Calculated properties

wurtzite ZnO [P63mc], +3.6% biaxial strain in the (0001) plane / DFT-PBEsol / cell parameter a: 3.348 angstrom / unit cell dimension c: 5.004 angstrom / density ρ: 5.564 g cm⁻³ / ⟨d_NN⟩: 1.997 angstrom / minimum distance from O to its nearest neighbors: 1.997 angstrom / maximum first-shell O–neighbour separation r_max: 2.000 angstrom [lab value: unstrained ZnO (P63mc): density = 5.61 g/cm³ (theoretical density); unstrained ZnO (wurtzite, P63mc): a = 3.25, c = 5.213 Å (298 K)]
Mo2RuCu [#99] / DFT-r2SCAN / cell parameter a: 3.182 angstrom / unit cell dimension c: 5.610 angstrom / density ρ: 10.43 g cm⁻³ / ⟨d_NN⟩: 2.627 angstrom
NaYS2 [R-3m], at 2 GPa / DFT-PBEsol / cell parameter a: 3.897 angstrom / unit cell dimension c: 19.37 angstrom / density ρ: 3.442 g cm⁻³ / ⟨d_NN⟩: 2.737 angstrom / minimum distance from Y to its nearest neighbors: 2.704 angstrom / maximum first-shell Y–neighbour separation r_max: 2.704 angstrom [lab value: NaYS2 (R-3m) at ambient pressure: a = 3.96 Å (X-ray diffraction)]
LiI [#225], at a pressure of 2 GPa / DFT-r2SCAN / cell parameter a: 5.847 angstrom / density ρ: 4.448 g cm⁻³ / ⟨d_NN⟩: 2.923 angstrom / minimum distance from Li to its nearest neighbors: 2.923 angstrom / maximum first-shell Li–neighbour separation r_max: 2.923 angstrom / volume change: -7.241 % [lab value: LiI (cubic, Fm-3m) at ambient pressure: density = 4.08 g/cm³; LiI (rock salt, Fm-3m) at ambient pressure: a = 6 Å (X-ray diffraction)]
Li2SiO3 [Cmc21] / DFT-PBEsol / cell parameter a: 9.391 angstrom / b-axis lattice constant: 5.383 angstrom / unit cell dimension c: 4.666 angstrom / density ρ: 2.534 g cm⁻³ / ⟨d_NN⟩: 1.726 angstrom [lab value: a = 9.36, b = 5.395, c = 4.675 Å (diffraction, on the paper's own axes), density = 2.52 g/cm³ (298 K)]
wurtzite AlN [P63mc], at 3 GPa / DFT-PBEsol / cell parameter a: 3.100 angstrom / unit cell dimension c: 4.956 angstrom / density ρ: 3.301 g cm⁻³ / ⟨d_NN⟩: 1.882 angstrom / minimum distance from Al to its nearest neighbors: 1.882 angstrom / maximum first-shell Al–neighbour separation r_max: 1.895 angstrom [lab value: AlN (wurtzite, P63mc) at ambient pressure: a = 3.11, c = 4.98 Å (298 K, ultrafine powder, X-ray diffraction), density = 3.26 g/cm³ (300 K)]
AlBAs2 [P-4m2], -1% biaxial strain in the (001) plane / DFT-PBEsol / cell parameter a: 3.605 angstrom / unit cell dimension c: 5.451 angstrom / density ρ: 4.398 g cm⁻³ / ⟨d_NN⟩: 2.201 angstrom / minimum distance from Al to its nearest neighbors: 2.397 angstrom / maximum first-shell Al–neighbour separation r_max: 2.397 angstrom
rock-salt NaBr / DFT-PBEsol / cell parameter a: 5.931 angstrom / density ρ: 3.276 g cm⁻³ / ⟨d_NN⟩: 2.965 angstrom [lab value: a = 5.97 Å (298 K), density = 3.205 g/cm³ (rock salt, 295 K, X-ray density)]